According to PBE0@PBE, monoclinic YLuSi₂O₇ (space group C2) ((001) biaxial strain, ε = -1.5%) has a calculated band gap of 7.56 eV.

In the lab, Al3GaO6 (alloy, R-3c) shows a band gap of 7.88 eV (film, XPS energy-loss onset). According to HSE06@PBE, rhombohedral Al₃GaO₆ (space group R3) has a calculated band gap of 6.71 eV.

According to DFT (PBEsol), trigonal ZrMoCN (space group P3m1) (+1.5% [0001] uniaxial strain) has a calculated band gap of 0.00 eV.

According to HSE06@PBE, monoclinic WMo₃S₄Te₄ (space group Pm) (+3% (001) biaxial strain, out-of-plane dimension fixed) has a calculated band gap of 0.89 eV.

According to HSE06@PBE, orthorhombic WMoTe₄ (space group Pmma) has a calculated band gap of 1.13 eV.

According to DFT (PBE), hexagonal MnNiP (space group P6̄2m) ((0001) biaxial strain, ε = +0.8%) has a calculated band gap of 0.00 eV.

According to DFT (PBEsol), tetragonal LiLaW₂S₈ (space group I4̄) has a calculated band gap of 0.86 eV.

According to HSE06 hybrid DFT, hexagonal Pt₃N (space group P6₃22) has a calculated band gap of 0.00 eV.

In the lab, unstrained MnAu (phase not stated) shows a band gap of 0 eV (metallic, no gap). At the DFT (PBE) level, cubic MnAu (space group Pm3̄m) (+1% [001] uniaxial strain) shows a calculated band gap of 0.00 eV.

At the HSE06 hybrid DFT level, ScIn2AlO6 (space group R3) (+2.4% biaxial strain in the (0001) plane) shows a calculated band gap of 4.17 eV.

Experiment gives unstrained InSe (P63/mmc) a band gap of 1.34 eV (single crystal, 17 K, optical absorption edge). According to r2SCAN+rVV10, beta-InSe (space group P63/mmc) (+1.5% biaxial strain in the (0001) plane) has a calculated band gap of 0.49 eV.

At the DFT (PBEsol) level, Pt4Pd3NiSi8 (space group Pm) (+3% biaxial strain in the (001) plane) shows a calculated band gap of 0.00 eV.

At the SCAN level, rhombohedral AgCrSSe (space group R3m) (at 6 GPa) shows a calculated band gap of 0.93 eV.

Experimentally, unstrained MoTe2 (2H, P63/mmc) has a band gap of 1.0 eV (bulk, indirect). According to GW (G0W0 from PBE), hexagonal MoTe₂ ((0001) biaxial strain, ε = +3%) has a calculated band gap of 0.83 eV.

According to DFT (PBE), YGa3Al4N8 (space group Pm) has a calculated band gap of 2.42 eV.

At the r2SCAN meta-GGA level, SiGe3O8 (space group C2) (+2% uniaxial strain along [010], other dimensions held) shows a calculated band gap of 4.46 eV.